ScTiB2O6 (P2/c, no. 13) was studied in HSE06 hybrid DFT, where its calculated VBM–CBM gap equals 2.83 eV.
Hg13Cd2As8Cl12 (P21/c) was studied in r2SCAN+rVV10, where its calculated VBM–CBM gap equals 2.02 eV.
Within HSE06 hybrid DFT, Rb2MgHgCdTe4 (I222) is found to have a calculated VBM–CBM gap of 2.19 eV.
Within optB86b-vdW, Ti2PTe2 (R-3m, no. 166) is found to have a calculated VBM–CBM gap of 0.00 eV. In the lab, it shows a band gap of 0 eV (rhombohedral tetradymite type, metallic, no gap).
Within DFT (PBEsol), Cd4TlO5 (I4/m, no. 87) is found to have a calculated VBM–CBM gap of 0.00 eV.
Within evGW0, argutite (GeO2) is found to have a calculated VBM–CBM gap of 4.69 eV. Experiment gives it a band gap of 4.68 eV (rutile, 10 K, optical absorption).
BiPbMgScLi2 (R3m, no. 160) was studied in HSE06 hybrid DFT, where its calculated VBM–CBM gap equals 1.31 eV.
Within r2SCANh, Ni6BaKCs4O12 (P-1, no. 2) is found to have a calculated VBM–CBM gap of 1.78 eV.
Within HSE06 hybrid DFT, NbYN2 (P6_3/mmc, no. 194) is found to have a calculated VBM–CBM gap of 0.34 eV.
Within G0W0 with spin-orbit coupling, AgTlI2 (I4/mcm, no. 140) is found to have a calculated VBM–CBM gap of 2.38 eV.
ZnPb3O4 (P2_13, no. 198) was studied in HSE06 hybrid DFT, where its calculated VBM–CBM gap equals 3.05 eV.
In2TeS4 (I4/m) was studied in G0W0 with spin-orbit coupling, where its calculated VBM–CBM gap equals 2.66 eV.